Simulation summary

crystal, symmetry, case, lab value, theory, remark, result
NbAs, I41md, -, "highest zone-centre phonon = 268.2 cm⁻¹ (non-centrosymmetric body-centred tetragonal (NbAs type), single crystal, 300 K, polarized micro-Raman)", DFT (PBEsol), without LO-TO splitting, highest-frequency Γ mode without LO–TO splitting 274 cm^-1
PbGe4, I-4m2, "biaxial ε∥ = +2.4%, (001) plane", -, optB88-vdW, doubtful, N(E) within ~0.2 eV of EF 0.167 states/eV per atom
TiSiO4, Cmmm, "biaxial ε∥ = -1%, (001) plane", -, DFT (PBE), -, length of lattice vector a 6.233 Å; lattice parameter b 6.297 Å; length of lattice vector c 2.822 Å; density ρ 4.197 g/cc; ⟨dNN⟩ 1.831 Å; shortest bond length from O to its first coordination sphere 1.805 Å
InGa3O6, Cm, "biaxial ε∥ = -2.4%, (100) plane", -, GFN1-xTB (tight binding), -, V/N 12 Å³/atom
NaSnP, P63mc, "biaxial ε∥ = +2%, (10-10) plane", -, DFT (PBE), -, V/N 27 Å³/atom
Ba2ZrHfO6, P4/mmm, under 8 GPa pressure, -, r2SCANh, -, calculated Eg (direct) 4.955 eV
MgZn3S2Se2, P3m1, "-2.25% uniaxial strain along [0001], other dimensions held", -, MACE-MPA-0 (machine-learned potential), -, lowest zone-center optical phonon frequency (negative if imaginary) 42.90 cm^-1
Al3PAs2, I-4m2, +1.2% uniaxial deformation along [001], -, DFT (PBEsol), -, calculated energy gap 1.3 eV
ReSTe, R3m, "biaxial ε∥ = +2%, (0001) plane", -, rev-vdW-DF2, -, N(E) within ~0.2 eV of EF 0.895 states/eV per atom; mean Fermi velocity ⟨vF⟩ 2.563 10⁵ m/s
MgLa4P4O, P-43m, -, -, r2SCAN+rVV10, -, calculated Eg (direct) 0.487 eV
Ga6P2AsSb3, Pmm2, -, -, PET-OMAD-S (machine-learned potential), -, Debye temperature (elastic) 284.6 K
BaFeCoAs2, I-4m2, "biaxial ε∥ = +1.2%, (100) plane", -, DFT (PBE), -, N(E) within ~0.2 eV of EF 0.573 states/eV per atom; strain energy Es 2.572 meV/atom; average in-plane stress (tensile positive) 1.763 GPa
double perovskite Cs2CuBiCl6, Fm-3m, under 2 GPa pressure, -, DFT (PBEsol), -, length of lattice vector a 10.20 Å; density ρ 4.707 g/cc; ⟨dNN⟩ 2.680 Å; shortest bond length from Cl to its first coordination sphere 2.414 Å; first-shell Cl bond distance (max.) 2.684 Å; ΔV/V0 -4.807 %
ScB2N3, Fmm2, -, -, r2SCAN meta-GGA, -, conduction-band effective mass 0.53 m_e
MgB2Br8, P-3m1, -, -, PBE+D3(BJ), -, conduction-band effective mass 0.58 m_e
NbTi3O8, Immm, -, -, GFN1-xTB (tight binding), -, V/N 9 Å³/atom
Na3CuBr4, P-43m, -, -, DFT (PBE), doubtful, hole conductivity effective mass (directional harmonic mean) 4.388 m_e
YScAlN3, P3m1, -, -, DFT-LDA, -, calculated energy gap 0.3 eV
MgTiO3, P4mm, -, "MgTiO3 (R-3): formation enthalpy = -1572 kJ/mol (powder, 298 K, quoted from thermochemical tables)", SevenNet-l3i5 (machine-learned potential), -, enthalpy of formation -2.7 eV/atom
hexagonal Ag2O, -, -, -, revPBE+D3(BJ), -, "elastic stiffness c13 116.9 GPa; elastic stiffness c33 208.7 GPa; elastic stiffness c44 45.51 GPa; polycrystalline Poisson's ratio ν (Hill average) 0.383; speed of sound (longitudinal, polycrystalline) 4.077 km s⁻¹; polycrystalline transverse sound velocity 1.776 km s⁻¹"
BaSrZr2O6, Amm2, +1.5% uniaxial strain along [010], -, MACE-MPA-0 (machine-learned potential), -, V/N 15 Å³/atom
infinite-layer CaCoO2, P4/mmm, +2% uniaxial deformation along [100], -, PW91, -, magnetization M 0.5 Bohr magnetons per atom
NbZr3O8, Pmm2, -, -, DFT-LDA, -, density ρ 6.442 g/cc; ⟨dNN⟩ 2.060 Å; length of lattice vector a 3.552 Å; lattice parameter b 7.095 Å; length of lattice vector c 5.058 Å; avg. NN distance at the Nb site (8 neighbors) 2.160 Å
GdPd3, Pm-3m, "biaxial ε∥ = +0.8%, (110) plane", -, DFT (PBEsol), -, mean Fermi velocity ⟨vF⟩ 4.696 10⁵ m/s; largest local spin magnetic moment μ_spin 6.805 μB; strain energy Es 1.514 meV/atom; average in-plane stress (tensile positive) 1.893 GPa
high quartz (SiO2), -, "biaxial ε∥ = -2%, (10-10) plane", -, DFT (PBE), -, strain energy Es 7.523 meV/atom; average in-plane stress (tensile positive) -4.216 GPa
SrPd2As2, I4/mmm, -, -, r2SCAN meta-GGA, -, N(E) within ~0.2 eV of EF 0.370 states/eV per atom
HfSe2, -, atomically thin sheet, -, LDA (VWN), -, conduction-band effective mass 0.29 m_e
fcc Au, -, "biaxial ε∥ = +1.6%, (001) plane", -, DFT (PBEsol), -, N(E) within ~0.2 eV of EF 0.285 states/eV per atom; mean Fermi velocity ⟨vF⟩ 13.38 10⁵ m/s; strain energy Es 0.316 meV/atom; average in-plane stress (tensile positive) 0.432 GPa
Ti5Co11, P4mm, "biaxial ε∥ = -0.8%, (100) plane", -, DFT (PBEsol), -, length of lattice vector c 13.89 Å; density ρ 8.057 g/cc; ⟨dNN⟩ 2.440 Å; shortest bond length from Ti to its first coordination sphere 2.381 Å; first-shell Ti bond distance (max.) 2.789 Å; lattice strain Δd/d0 of the (100) planes 1.011 %
CsNaO8I2, R-3m, -, -, SevenNet-l3i5+D3(BJ) (machine-learned potential), -, bulk modulus K 15 GPa
HfSSe, P21/m, +1.6% uniaxial deformation along [001], -, SevenNet-l3i5+D3(BJ) (machine-learned potential), -, V/N 23 Å³/atom
V2Mo2Ge3Si5, Amm2, -, -, AM05, -, enthalpy of formation -0.5 eV/atom